Simulation summary

At the optB88-vdW level, Ti6AlSiC4 (space group P-6m2) (at 8 GPa) shows a computed energy gap of 0.00 eV. According to RPBE, trigonal Pb₂CdTe₃ (space group P3̄m1) has a Voigt–Reuss–Hill shear modulus of 18.39 GPa, a Young's modulus (Voigt–Reuss–Hill average) of 47.49 GPa, a c11 of 60.75 GPa, a c12 of 26.45 GPa and a c13 of 28.01 GPa. At the PBE+D3(BJ) level, Na2Cd3Te4 (space group P-43m) shows an average electron effective mass of 0.11 mₑ. According to LDA, tetragonal Ba₂ZrTiO₆ (space group P4/mmm) (+2% strain along [110], no Poisson relaxation) has an elastic strain energy of 4.858 meV/atom and a uniaxial stress (tension positive) of 6.156 GPa. According to r²SCAN+D3(BJ), hexagonal ScB₇N₈ (space group P6̄m2) has a density of states N(E) averaged over approximately EF ± 0.4 eV of 0.088 states/eV per atom. At the PBEsol level, rhombohedral BaBeTe₂ (space group R3̄m) shows a cell volume per atom of 29.3 Å^3/atom. At the PBE level, cubic cobalt metal (space group Fm3̄m) shows a density of states N(E) averaged over approximately EF ± 0.2 eV of 1.192 states/eV per atom, a spin polarization near EF of -74.48 %, a maximum site-projected spin moment of 1.642 Bohr magnetons and an energy relative to hcp of 15.09 meV/atom. Experiment gives Co (cubic close-packed (fcc), nanocrystalline, Fm-3m) an ordered moment of 1.8 μB (film, 21.6 nm, for Co, 300 K, SQUID magnetometry). At the PBE level, orthorhombic titanium monosilicide (space group Cmmm) (+1.5% biaxial strain parallel to (001)) shows a lowest zone-center optical phonon frequency (negative if imaginary) of 126.6 cm^-1. At the PET-OMat-S (machine-learned potential) level, tetragonal Pt₂Ni₂GeSi₃ (space group P4mm) shows a cell volume per atom of 13.8 Å^3/atom. At the HSEsol level, orthorhombic chromium(III) vanadate (space group Cmcm) (with the lattice vectors of CrPO₄) shows a net spin moment of 0.50 Bohr magnetons per atom. At the PBE level, rhombohedral CuNbO₃ (space group R3̄c) (+1% biaxial strain parallel to (0001)) shows a cell volume per atom of 11.4 Å^3/atom. As measured, unstrained CuNbO3 (C2/m) has a volume of 13.54 Å³/atom (diffraction). According to HSE06@PBE, willemite-II trisilicon tetranitride (-1.2% uniaxial strain parallel to [111]) has a computed energy gap of 5.42 eV. Measurements on unstrained Si3N4 (amorphous) find a band gap of 5.0 eV (298 K). According to MS2, cubic CdZnIn₄O₈ (space group F4̄3m) (+0.75% uniaxial strain parallel to [001]) has a computed energy gap of 1.25 eV. At the rigid-ion Morse (force field) level, monoclinic magnesium metasilicate (space group C2/m) (remark: without LO-TO splitting) shows a highest phonon wavenumber at q = 0 (without LO–TO splitting) of 924 cm^-1. In the lab, MgSiO3 (R-3) shows a highest zone-centre phonon of 802 cm⁻¹ (powder, 293 K, Raman spectroscopy). At the r²SCAN level, berlinite (AlPO4) (space group P3121) (-2.4% biaxial strain in the (11-20) plane) shows a cell volume per atom of 12.5 Å^3/atom. Measurements on unstrained AlPO4 (P3121) find a volume of 12.86 Å³/atom (diffraction). According to PBEsol, orthorhombic Ti₃VSi₄ (space group Pmmm) has a length of lattice vector a of 3.504 Å, a lattice constant b of 4.176 Å, a c of 7.521 Å, a density ρ of 4.630 g cm⁻³ and a nearest-neighbor distance averaged over all atoms of 2.558 Å.